Computed values

According to GW (G₀W₀@LDA), antifluorite potassium sulphide has a calculated smallest valence-to-conduction band gap at the same k-point of 4.318 eV.
At the PBE0 level, YSc2GaN4 (Cmmm, #65) shows a calculated smallest valence-to-conduction band gap at the same k-point of 2.256 eV.
According to HSE06@PBE, GaBAsSb (R3m, #160) (+2.4% biaxial strain in the (0001) plane) has a calculated smallest valence-to-conduction band gap at the same k-point of 1.132 eV.
At the GFN1-xTB (tight binding) level, B3N2P (I-4m2, #119) (+2% biaxial strain in the (100) plane) shows a calculated smallest valence-to-conduction band gap at the same k-point of 3.505 eV.
At the DFT-PBEsol level, AgNCO (R3m, #160) (on the lattice of NaNCO) shows a calculated smallest valence-to-conduction band gap at the same k-point of 1.679 eV.
According to GFN1-xTB (tight binding), zincblende boron phosphide (+2.4% uniaxial strain along [111], other dimensions held) has a calculated smallest valence-to-conduction band gap at the same k-point of 2.695 eV. Measurements on BP (F-43m) find a smallest direct gap of 4.25 eV (film, photo- and electroreflectance).
According to PBE0@PBE, rutile-type silica (at 7.5 GPa) has a calculated smallest valence-to-conduction band gap at the same k-point of 8.676 eV. When SiO2 (P42/mnm) at ambient pressure is measured, the optical gap is 8.75 eV (single crystal, 290 K, optical absorption threshold).
At the DFT-HSE06 level, antifluorite beryllium carbide (at 5 GPa) shows a calculated smallest valence-to-conduction band gap at the same k-point of 5.214 eV.
At the DFT (LDA) level, Nowotny–Juza LiMgAs shows a calculated smallest valence-to-conduction band gap at the same k-point of 1.784 eV.
According to HSE06@PBE, magnesium oxide (MgO) (-0.8% uniaxial strain along [001]) has a calculated smallest valence-to-conduction band gap at the same k-point of 6.551 eV. Experimentally, unstrained MgO (Fm-3m) has a band gap of 7.8 eV.
At the GW (G₀W₀@PBE) level, YAlN2 (P3m1, #156) (+1.5% biaxial strain in the (0001) plane) shows a calculated smallest valence-to-conduction band gap at the same k-point of 3.078 eV.
According to DFT-PBEsol, zinc selenide (ZnSe) (at 0.5 GPa) has a calculated smallest valence-to-conduction band gap at the same k-point of 1.270 eV. When ZnSe (F-43m) is measured, the band gap is 2.7 eV (p-type).
According to WC, zinc-blende AlP (F-43m) (+1.2% shear strain between [110] and [001]) has a calculated smallest valence-to-conduction band gap at the same k-point of 3.080 eV. In the lab, unstrained AlP (cubic, F-43m) shows a smallest direct gap of 3.6 eV (4.2 K, at Γ point).
According to RPBE, magnesium orthosilicate (Mg2SiO4) (Fd-3m, #227) has a calculated smallest valence-to-conduction band gap at the same k-point of 5.209 eV. Measurements on Mg2SiO4 (forsterite, Pnma) find a band gap of 8.8 eV.
According to r²SCAN+rVV10, magnesium cyanamide (MgCN2) (R-3m, #166) has a calculated smallest valence-to-conduction band gap at the same k-point of 5.131 eV.
At the GW (G₀W₀@PBE) level, half-Heusler titanium cobalt antimonide (F-43m, #216) (+2.4% biaxial strain in the (001) plane) shows a calculated smallest valence-to-conduction band gap at the same k-point of 1.964 eV.
According to DFT-PBE, cesium auride (CsAu) (Pm-3m, #221) (-1.2% uniaxial strain along [001]) has a calculated smallest valence-to-conduction band gap at the same k-point of 1.374 eV.
According to DFT-PBE, wurtzite magnesium selenide (P6_3mc, #186) has a calculated smallest valence-to-conduction band gap at the same k-point of 2.547 eV. Measurements on MgSe (zincblende, F-43m) find a band gap of 4.0 eV.
According to DFT-HSE06, InAl2As3 (I-4m2) has a calculated smallest valence-to-conduction band gap at the same k-point of 1.904 eV.
According to DFT-PBE, gallium antimonide (GaSb) (at 6 GPa) has a calculated smallest valence-to-conduction band gap at the same k-point of 0.756 eV. Measurements on GaSb (sphalerite, F-43m) at ambient pressure find a band gap of 0.72 eV (at Γ).
At the DFT-PBEsol level, O3-NaScO2 (R-3m) (+1% biaxial strain in the (0001) plane) shows a calculated smallest valence-to-conduction band gap at the same k-point of 4.681 eV.
At the DFT-PBEsol level, wurtzite zinc telluride (at 4.5 GPa) shows a calculated smallest valence-to-conduction band gap at the same k-point of 1.614 eV. When ZnTe (P63mc) is measured, the band gap is 2.3 eV (nanostructure, micro-photoluminescence of single nanowires at room temperature).
At the DFT-PBEsol level, GaBAs2 (R3m, #160) (-0.75% biaxial strain in the (0001) plane) shows a calculated smallest valence-to-conduction band gap at the same k-point of 0.398 eV.
According to HSE06@PBE, 3C-SiC (F-43m) (+3% biaxial strain in the (110) plane) has a calculated smallest valence-to-conduction band gap at the same k-point of 5.271 eV. As measured, unstrained SiC (3C, F-43m) has a smallest direct gap of 6.0 eV (298 K).